DFT results

formula; space group; case; theory; remark; result; observed
rhombohedral ordered Sn₀.₄Si₀.₂Ge₀.₄; R3m; -; SevenNet-0 (machine-learned potential); without LO-TO splitting; top optical phonon 308 cm⁻¹; -
stannite Cu₂CdSnS₄; -; uniaxial strain ∥ [100]: +1%; MS0; -; volume 21.4 Å³ per atom; -
orthorhombic SrAg₃; Pmmn; -; MACE-MPA-0 (machine-learned potential); -; "shear modulus (Hill average) 14.82 GPa; Young's modulus (Hill average) 38.35 GPa; energy relative to the R-3m structure -8.95 meV/atom; Poisson's ratio (Hill average) 0.294; longitudinal speed of sound in a polycrystal 2.735 km/s; transverse speed of sound in a polycrystal 1.478 km/s"; -
β-PbO2; P42/mnm; +0.5% biaxial strain in the (110) plane; PBEsol; -; "energy relative to the unstrained cell 0.730 meV/atom; mean in-plane stress, positive in tension 1.747 GPa"; -
hexagonal Hf₃Zr₃CoBi₂; P6̄2m; -1% biaxial strain parallel to (0001); r2SCAN; -; calculated band gap 0.00 eV; -
triclinic C₁₉H₁₅NO₆S₄; P1̄; at a pressure of 0.5 GPa; rVV10; -; "lattice constant b 8.984 Å; lattice constant c 13.93 Å; density 1.701 g/cm³; mean distance to the nearest neighbour 1.246 Å; shortest distance from N to its first shell of neighbours 1.405 Å; longest distance from N to its first shell of neighbours 1.463 Å"; C19H15NO6S4 (P-1): a = 8.796, b = 9.291, c = 13.986 Å (single crystal, 300 K, single-crystal X-ray diffraction, on the paper's own axes)
WZnSi2; I-4m2; on the lattice of WZnAl2; PBEsol; doubtful: the smearing may have much effect on the result; "elastic constant C11 127.1 GPa; elastic constant C12 241.8 GPa"; -
tetragonal Ti₈Ni; I4/mmm; at a pressure of 12 GPa; r2SCAN; -; calculated band gap 0.00 eV; -
cubic SrBaZrVO₆; F4̄3m; -; MACE-MPA-0 (machine-learned potential); -; volume 13.7 Å³ per atom; -
monoclinic Sr₂SnH₈; C2/m; -2% biaxial strain parallel to (001); r2SCAN; -; "energy relative to the unstrained cell 2.846 meV/atom; mean in-plane stress, positive in tension -1.409 GPa"; -
monoclinic VSnTaS₆; Cm; -; rev-vdW-DF2; -; volume 20.0 Å³ per atom; -
orthorhombic Bi; Pnma; -; SevenNet-0 (machine-learned potential); doubtful; volume 35.3 Å³ per atom; Bi (R-3m): volume 35.38 Å³/atom (diffraction)
tetragonal VMn₂Ge; P4/mmm; under biaxial strain of +2.4% in the (100) plane, other dimensions fixed; LDA+SOC; -; "density of states within about 0.2 eV of the Fermi level 0.885 states/eV per atom; largest spin moment on one atom 0.615 μB; largest orbital moment on one atom, in size 0.011 μB"; -
BaSbH; P1; -3% biaxial strain in the (010) plane; AM05; -; calculated band gap 0.23 eV; -
tetragonal Sn₅SSe₃Te; I4mm; at a pressure of 0.5 GPa; PET-OMAD-S (machine-learned potential); -; volume 26.7 Å³ per atom; -
C10H8Br2F2Sb2Pt; P-1; -; r2SCAN+D3(BJ); -; volume 13.5 Å³ per atom; -